DFT results

## CoCl2 (space group P-3m1)
rev-vdW-DF2 results
volumetric mass density: 3.619 g/cc
average nearest-neighbor distance: 2.414 angstrom
cell length a: 3.477 angstrom
lattice constant c: 5.690 angstrom
average distance from the Cl site to its 3 nearest neighbors: 2.414 angstrom
experiment: CoCl2 (hexagonal, R-3m): density = 3.36 g/cm³ (298 K)

## TiTaNbSi3 (space group I4mm, No. 107)
DFT-PBEsol results
volumetric mass density: 6.852 g/cc
average nearest-neighbor distance: 2.522 angstrom
cell length a: 3.596 angstrom
lattice constant c: 15.22 angstrom
average distance from the Si site to its 6 nearest neighbors: 2.541 angstrom

## Zr3Ge3N8 (space group C2)
DFT-r2SCAN results
volumetric mass density: 5.603 g/cc
average nearest-neighbor distance: 1.890 angstrom
cell length a: 9.646 angstrom
unit cell dimension b: 7.554 angstrom
lattice constant c: 6.793 angstrom
interaxial angle β in the conventional cell: 133.7 deg

## Al3B5As8 (space group Pm, No. 6)
PBE+D3(BJ) results
volumetric mass density: 4.451 g/cc
average nearest-neighbor distance: 2.111 angstrom
cell length a: 6.003 angstrom
unit cell dimension b: 3.411 angstrom
lattice constant c: 13.56 angstrom
interaxial angle β in the conventional cell: 99.38 deg

## ordered PtSe0.5Te1.5 (space group P-1, No. 2)
DFT-PBEsol results
volumetric mass density: 10.16 g/cc
average nearest-neighbor distance: 2.620 angstrom
cell length a: 6.442 angstrom
unit cell dimension b: 6.472 angstrom
lattice constant c: 7.945 angstrom

## Y3Sc2AlN6 (space group P3m1, No. 156), P3m1 configuration, 21% heteroatomic pairs
DFT-PBE results
volumetric mass density: 5.131 g/cc
average nearest-neighbor distance: 2.309 angstrom
cell length a: 3.301 angstrom
lattice constant c: 32.08 angstrom

## HfSiC2 (space group P3m1, No. 156)
DFT-PBEsol results
volumetric mass density: 7.391 g/cc
average nearest-neighbor distance: 1.972 angstrom
cell length a: 3.305 angstrom
average distance from the Hf site to its 4 nearest neighbors: 2.113 angstrom

## rock-salt LuSe (space group Fm-3m)
DFT-PBE results
volumetric mass density: 9.447 g/cc
average nearest-neighbor distance: 2.815 angstrom
cell length a: 5.631 angstrom
average distance from the Se site to its 6 nearest neighbors: 2.815 angstrom
experiment: a = 5.576 Å (diffraction)